Calculated properties

Q: What does a Pourbaix diagram (r2SCAN, with tabulated energies of ions and oxides) give for MgZr₂Ga₂ [P4/mbm] (pH: 7)?
A: The ΔG_pbx (pH 7, 1.23 V) is 7.16 eV/atom, the atomic fraction lost to dissolution or gas evolution at pH 7 and 1.23 V (excluding O and H) is 20 % and the volume of O-bearing solid corrosion products normalized to the volume of material consumed (pH 7, 1.23 V) is 1.3.

Q: What does a Pourbaix diagram (r2SCAN, with tabulated energies of ions and oxides) give for Sc₃Zn₁₁ [Immm] (pH: 7)?
A: The ΔG_pbx (pH 7, 1.23 V) is 4.47 eV/atom, the atomic fraction lost to dissolution or gas evolution at pH 7 and 1.23 V (excluding O and H) is 79 % and the volume of O-bearing solid corrosion products normalized to the volume of material consumed (pH 7, 1.23 V) is 0.4.

Q: What does a Pourbaix diagram (r2SCAN, with tabulated energies of ions and oxides) give for InTa₂Se₄ [Imm2] (pH: 7)?
A: The ΔG_pbx (pH 7, 1.23 V) is 4.59 eV/atom, the atomic fraction lost to dissolution or gas evolution at pH 7 and 1.23 V (excluding O and H) is 57 % and the volume of O-bearing solid corrosion products normalized to the volume of material consumed (pH 7, 1.23 V) is 0.7.

Q: What does a Pourbaix diagram (r2SCAN, with tabulated energies of ions and oxides) give for ScNi₄P₃ [P4/mmm] (pH: 7)?
A: The ΔG_pbx (pH 7, 1.23 V) is 4.90 eV/atom, the atomic fraction lost to dissolution or gas evolution at pH 7 and 1.23 V (excluding O and H) is 75 % and the volume of O-bearing solid corrosion products normalized to the volume of material consumed (pH 7, 1.23 V) is 1.2.

Q: What does a Pourbaix diagram (r2SCAN, with tabulated energies of ions and oxides) give for Ca₂YO₃ [Immm] (pH: 7)?
A: The ΔG_pbx (pH 7, 1.23 V) is 1.19 eV/atom, the atomic fraction lost to dissolution or gas evolution at pH 7 and 1.23 V (excluding O and H) is 100 % and the volume of O-bearing solid corrosion products normalized to the volume of material consumed (pH 7, 1.23 V) is 0.0.

Task: estimate the a Pourbaix diagram (r2SCAN, with tabulated energies of ions and oxides) result for Cu₇Zn₉ [Pm3̄m] (pH: 7).
Answer: ΔG_pbx (pH 7, 1.23 V) 2.47 eV/atom, atomic fraction lost to dissolution or gas evolution at pH 7 and 1.23 V (excluding O and H) 56 % and volume of O-bearing solid corrosion products normalized to the volume of material consumed (pH 7, 1.23 V) 0.7

Q: What does a Pourbaix diagram (r2SCAN, with tabulated energies of ions and oxides) give for Mg₃Pd₄Bi [R3̄m] (pH: 7)?
A: The ΔG_pbx (pH 7, 1.23 V) is 2.76 eV/atom, the atomic fraction lost to dissolution or gas evolution at pH 7 and 1.23 V (excluding O and H) is 38 % and the volume of O-bearing solid corrosion products normalized to the volume of material consumed (pH 7, 1.23 V) is 1.0.

Q: What does a Pourbaix diagram (r2SCAN, with tabulated energies of ions and oxides) give for Ni2TaAl [Fm-3m] (pH: 7)?
A: The ΔG_pbx (pH 7, 1.23 V) is 5.32 eV/atom, the atomic fraction lost to dissolution or gas evolution at pH 7 and 1.23 V (excluding O and H) is 50 % and the volume of O-bearing solid corrosion products normalized to the volume of material consumed (pH 7, 1.23 V) is 1.1.

Q: What does a Pourbaix diagram (r2SCAN, with tabulated energies of ions and oxides) give for KBa2Nb3O9 [P-3m1] (pH: 7)?
A: The ΔG_pbx (pH 7, 1.23 V) is 0.29 eV/atom, the atomic fraction lost to dissolution or gas evolution at pH 7 and 1.23 V (excluding O and H) is 50 % and the volume of O-bearing solid corrosion products normalized to the volume of material consumed (pH 7, 1.23 V) is 0.6.